* orthorhombic perovskite sodium antimonate, (100)-oriented surface, 5.5 Å thick film: PBEsol ionization potential (IP) 6.03 eV
* GeSb2Te4, sheet: r2SCAN+rVV10 (remark: doubtful) ionization potential (IP) 4.66 eV
* 3R-tungsten disulfide, nanosheet, 2-layer stack: r2SCAN+D3(BJ) (remark: doubtful) ionization potential (IP) 5.48 eV [experimental value: WS2 (R3m): ionisation energy 5.74 eV (film, 1 layer)]
* Sn3SSe5 (space group No. 157), nanosheet, 1-layer: r2SCAN+rVV10 (remark: doubtful) ionization potential (IP) 6.47 eV
* zirconia, thin film exposing the (010) face, around 8 angstroms thick, outermost zirconium swapped out for titanium: revPBE ionization potential (IP) 4.90 eV
* PbSbAsO6 (space group No. 149), (11-20)-oriented surface, 5.2 Å thick film: PBE ionization potential (IP) 6.71 eV
* zinc-blende cadmium selenide (space group No. 216), (110)-oriented surface, 6.5 Å thick film: LDA ionization potential (IP) 5.82 eV [experimental value: CdSe (wurtzite, P63mc): ionisation energy 6.62 eV ((110) face, photothreshold)]
* ScBiSb2Te6, nanosheet: HSE06 (remark: doubtful) ionization potential (IP) 5.64 eV
* NiSnBr6 (space group No. 146), nanosheet, 2-layer stack: PBEsol ionization potential (IP) 6.36 eV
* Al5GaAs6 (space group No. 157), (10-10)-oriented surface, 12.1 Å thick film: PBE ionization potential (IP) 5.32 eV
* In2Ga4SeS5, sheet: PBE+D3 (remark: doubtful) ionization potential (IP) 5.81 eV
* Sc3Al2N5 (space group C2/m), (100) surface, 17.6 Å film: PBEsol ionization potential (IP) 4.05 eV
* Sr2CN2Cl2 (space group No. 12), (010)-oriented surface, 8.5 Å thick film: HSE06@PBE ionization potential (IP) 5.65 eV
* 4H-gallium selenide, nanosheet, 1-layer: r2SCAN+rVV10 ionization potential (IP) 6.08 eV [experimental value: GaSe (P-6m2): ionisation energy 5.4 eV (ultraviolet photoemission in ultrahigh vacuum)]
* Mg5ZnO6 (space group No. 12), (100)-oriented surface, 19.0 Å thick film: PBEsol ionization potential (IP) 4.97 eV
* AuHO2 (space group No. 31), nanosheet, 3-layer stack: rVV10 (remark: doubtful) ionization potential (IP) 6.65 eV